Computed values

Compound & Symmetry & System & observed & Theory & Remark & Result \\
\hline
simple cubic Sn & - & - & - & DFT (LDA) & - & D(E) averaged from about 0.4 eV below to about 0.4 eV above E$_{F}$ 0.549 states/eV per atom; highest phonon frequency at q = 0 for the cell used in the calculation 123.8 cm-1 \\
Pb$_{2}$Ge$_{3}$Si$_{7}$ & Cm & - & - & DFT-PBEsol & - & D(E) averaged from about 0.4 eV below to about 0.4 eV above E$_{F}$ 0.239 states/eV per atom \\
titanium vanadium niobium oxide TiV$_{2}$NbO$_{8}$ & Cmm2 & - & - & DFT-PBE & - & D(E) averaged from about 0.4 eV below to about 0.4 eV above E$_{F}$ 0.373 states/eV per atom; DOS spin polarization near E$_{F}$ 91.56 % \\
WTaSe$_{2}$Te$_{2}$ & P3m1 & - & - & DFT-PBEsol & - & D(E) averaged from about 0.4 eV below to about 0.4 eV above E$_{F}$ 0.421 states/eV per atom \\
manganese indium carbide Mn$_{3}$InC & Pm-3m & spins ferromagnetic & - & DFT (r2SCAN) & - & D(E) averaged from about 0.4 eV below to about 0.4 eV above E$_{F}$ 0.608 states/eV per atom; DOS spin polarization near E$_{F}$ -23.59 %; maximum site-projected spin moment 2.617 μ_B \\
hafnium niobium vanadium nitride HfNb$_{2}$V$_{3}$N$_{6}$ & P3m1 & +2% uniaxial strain along [11-20] & - & BLYP & - & D(E) averaged from about 0.4 eV below to about 0.4 eV above E$_{F}$ 0.412 states/eV per atom \\
copper manganese antimonide CuMnSb & I-4m2 & +2.25% biaxial strain in the (110) plane, other dimensions held & unstrained CuMnSb (F-43m): ordered moment 3.8 μB (single crystal, for Mn, single-crystal neutron diffraction at low temperature) & DFT-PBEsol & - & D(E) averaged from about 0.4 eV below to about 0.4 eV above E$_{F}$ 0.388 states/eV per atom; maximum site-projected spin moment 3.813 μ_B; strain energy 9.120 meV per atom; average in-plane normal stress (+ tensile, − compressive) 3.797 GPa \\
tungsten antimonide WSb$_{2}$ & Pnnm & - & - & LAK & - & D(E) averaged from about 0.4 eV below to about 0.4 eV above E$_{F}$ 0.633 states/eV per atom \\
Ir$_{4}$Pd$_{4}$GeSi$_{7}$ & Pm & - & - & PW91 & - & D(E) averaged from about 0.4 eV below to about 0.4 eV above E$_{F}$ 0.234 states/eV per atom \\
Co$_{6}$TiSiGe$_{5}$ & P6mm & at 10 GPa & - & DFT (LDA) & - & D(E) averaged from about 0.4 eV below to about 0.4 eV above E$_{F}$ 0.697 states/eV per atom; maximum site-projected spin moment 0.000 μ_B \\
Ga$_{4}$Al$_{3}$N$_{4}$As$_{3}$ & Cm & on the lattice of Ga4Al3N4P3 & - & DFT-PBEsol & - & D(E) averaged from about 0.4 eV below to about 0.4 eV above E$_{F}$ 0.069 states/eV per atom \\
intermetallic FeCoSn$_{2}$ & P6/mmm & - & - & DFT-PBE & - & D(E) averaged from about 0.4 eV below to about 0.4 eV above E$_{F}$ 0.860 states/eV per atom; DOS spin polarization near E$_{F}$ -11.58 %; maximum site-projected spin moment 1.970 μ_B \\
NbSeTe & P3m1 & +2.25% biaxial strain in the (0001) plane, other dimensions held & - & DFT (LDA) & doubtful & D(E) averaged from about 0.4 eV below to about 0.4 eV above E$_{F}$ 0.765 states/eV per atom \\
hafnium titanium nitride Hf$_{3}$Ti$_{5}$N$_{8}$ & P2/m & +3% biaxial strain in the (001) plane, other dimensions held & - & DFT-PBEsol & - & D(E) averaged from about 0.4 eV below to about 0.4 eV above E$_{F}$ 0.415 states/eV per atom; strain energy 34.60 meV per atom; average in-plane normal stress (+ tensile, − compressive) 17.39 GPa \\
cobalt nickel silicide Co$_{4}$NiSi$_{10}$ & I4/m & - & - & rSCAN & - & D(E) averaged from about 0.4 eV below to about 0.4 eV above E$_{F}$ 0.265 states/eV per atom \\
barium tantalum hafnium oxide Ba$_{3}$TaHf$_{2}$O$_{9}$ & P4/mmm & - & - & DFT (LDA) & - & D(E) averaged from about 0.4 eV below to about 0.4 eV above E$_{F}$ 0.146 states/eV per atom \\
Ga$_{3}$Al$_{3}$N$_{3}$As$_{2}$P & P31m & - & - & WC & - & D(E) averaged from about 0.4 eV below to about 0.4 eV above E$_{F}$ 0.120 states/eV per atom \\
hafnium zirconium nitride HfZr$_{3}$N$_{4}$ & P-3m1 & P-3m1 order with 25% unlike pairs & - & DFT (LDA) & - & D(E) averaged from about 0.4 eV below to about 0.4 eV above E$_{F}$ 0.265 states/eV per atom \\
Nb$_{2}$Mo$_{2}$Se$_{5}$Te$_{3}$ & Pm & - & - & r2SCAN+rVV10 & - & D(E) averaged from about 0.4 eV below to about 0.4 eV above E$_{F}$ 0.378 states/eV per atom \\
thallium titanium sulfide TlTi$_{5}$S$_{8}$ & C2/m & +1.2% biaxial strain in the (001) plane & - & DFT-PBEsol & - & D(E) averaged from about 0.4 eV below to about 0.4 eV above E$_{F}$ 0.593 states/eV per atom; strain energy 2.036 meV per atom; average in-plane normal stress (+ tensile, − compressive) 1.563 GPa \\
K$_{2}$Sr$_{8}$Si$_{3}$S$_{5}$ & Fmm2 & at 1.5 GPa & - & DFT (r2SCAN) & doubtful: the average over energy may be far from the value at the Fermi level itself, and can even change the other way & D(E) averaged from about 0.4 eV below to about 0.4 eV above E$_{F}$ 0.463 states/eV per atom \\
magnesium nickel sulfide MgNi$_{4}$S$_{6}$ & R-3 & -1.5% uniaxial strain along [0001] & - & DFT (r2SCAN) & - & D(E) averaged from about 0.4 eV below to about 0.4 eV above E$_{F}$ 0.577 states/eV per atom; strain energy 1.433 meV per atom; axial stress under uniaxial loading (tensile positive) -1.947 GPa \\
MnFe6Co & P4/mmm & P4/mmm order with 0% unlike pairs & - & DFT-PBEsol & - & D(E) averaged from about 0.4 eV below to about 0.4 eV above E$_{F}$ 0.996 states/eV per atom; DOS spin polarization near E$_{F}$ 22.86 %; maximum site-projected spin moment 2.277 μ_B \\
tantalum tungsten molybdenum sulfide TaWMo$_{2}$S$_{8}$ & Imm2 & +3.6% biaxial strain in the (010) plane & - & r2SCAN+rVV10 & - & D(E) averaged from about 0.4 eV below to about 0.4 eV above E$_{F}$ 0.193 states/eV per atom \\